First-principles data

Calculations on AuCu₂ (I4/mmm) (+0.5% strain applied along the [110] axis) with PET-MAD-S 1.6 (machine-learned potential) yield a volume of 14 Å^3/atom.
With CHGNet 0.3.0 (machine-learned potential), we obtain for ReMoO₆ (P4/mmm) ((001)-plane biaxial strain: -2%) a volume of 13 Å^3/atom.
With DFT (LDA), we obtain for Ti₈CN₃ (C222) a volume of 12 Å^3/atom.
Measurements on AuSn2 (Pbca) find a volume of 23.72 Å³/atom (diffraction). Calculations on AuSn2 (Fm-3m) with DFT (PBEsol) yield a volume of 25 Å^3/atom.
With DFT (PBE), we obtain for strontium hydride fluoride (F-43m) ((001)-plane biaxial strain: +0.75%) a volume of 17 Å^3/atom.
With CHGNet 0.3.0 (machine-learned potential), we obtain for NaScHf₂O₆ (I-42m) (at 8 gigapascals) a volume of 12 Å^3/atom.
In the lab, CuSe (P63/mmc) shows a volume of 19.31 Å³/atom (diffraction). With PBE+D3(BJ), we obtain for copper(II) selenide (P4/nmm) a volume of 18 Å^3/atom.
Measurements on PdTe2 (P-3m1) find a volume of 23.90 Å³/atom (113 K, diffraction). With DFT (PBEsol), we obtain for palladium ditelluride (Pa-3) a volume of 24 Å^3/atom.